DFT results

compound  symmetry  case  theory  remark  ε_s  experiment
ReO3-type calcium hexafluorozirconate  -  -  r2SCAN  -  5  -
Ba1 O6 Sr1 Te1 Zn1  Cm  -  PBEsol  -  25  -
Rb2AuCuSe2  C2/m  on the lattice of Cs2AuCuSe2  PBEsol  -  11  -
La2 Mg1 O6 Si1  I4/m  ε_biax = +1.2% in the (001) plane  PBEsol  -  28  -
Ga1 Pt1 Ta1  F-43m  -  PBEsol  doubtful  26  -
Al2 Cu1 Li1 S4  I-4  in the unit cell of LiCuAl2Se4  LDA  -  9  -
orthorhombic lanthanum tantalate  -  -3.6% (010) biaxial strain, out-of-plane dimension fixed  PBEsol  -  33  unstrained LaTaO4 (monoclinic P21/c): static permittivity 21.2 (ceramic, 300 K, infrared reflectivity fit)
Cd1 F6 Hf1  Fm-3m  -  r2SCAN  -  6  -
Ge1 Hf1 N4 Sn2  Cm  uniaxially strained by +3% along [010]  r2SCAN+D3(BJ)-ATM  -  20  -
H6 Na2 Pd1  Fm-3m  uniaxially strained by +2% along [001]  PBEsol  -  8  -
BaCu2SiS4  I-42m  -  r2SCAN  -  10  -
tin niobate (SnNb2O6)  C2/c  uniaxial ε_[100] = -3.6%, ε_⊥ = 0  PBEsol  -  53  -
Rb2LuGaBrCl5  P1  -  PBEsol  -  12  -
Al1 As1 O6 Sr2  Fm-3m  -  PBEsol  -  18  -
F6 Li1 Rb1 Zr1  P312  in the unit cell of RbLiTiF6  r2SCAN  -  6  -
two-layer pseudowollastonite (calcium metasilicate)  C2/c  ε_biax = +1% in the (001) plane  r2SCAN  -  9  unstrained CaSiO3 (α, C2/c): static permittivity 6.82 (ceramic, at microwave frequency)
Sr4CaO5  I4/m  -  PBEsol  -  23  -
AlGa3Te6  P1  -  r2SCAN  doubtful  11  -
LaScO3  R-3  on the lattice of LaLuO3  r2SCAN  -  34  unstrained LaScO3 (Pnma): static permittivity 30 (298 K)
As1 Cl4 Rb1  C2  -  PBEsol  -  9  -
Al2 Se1 Sn1  I-42d  ε_biax = +2% in the (110) plane  PBEsol  doubtful  17  -
YSeF  P63mc  on the lattice of BiSeF  r2SCAN  -  16  -
Cs3K2AgSb2  R-3m  -  r2SCAN+D4  -  12  -
Be3 Hg1 Te4  P-43m  -  r2SCAN  doubtful  11  -
Ba2 Pb1 Se3 Sr1 Te1  Pm  -  PBEsol  -  25  -
Cd4 Mg1 Te5  Imm2  -  r2SCAN  -  10  -
ScS2  C2/m  on the lattice of LuS2  r2SCAN  -  16  -
tantalum pentoxide (Ta2O5)  Cmmm  [001]–[100] shear strain: +4.5%  PBEsol  doubtful  149  unstrained Ta2O5 (phase not stated): static permittivity 26
LaGaF6  Fm-3m  -  PBEsol  -  7  -
Rb2AuAs  Cmcm  -  PBEsol  doubtful  13  -
SrCaNI  P63mc  -  r2SCAN+D4  -  14  -
K2PbSTe  P21/m  +3.6% shear strain between [100] and [010]  PBEsol  -  10  -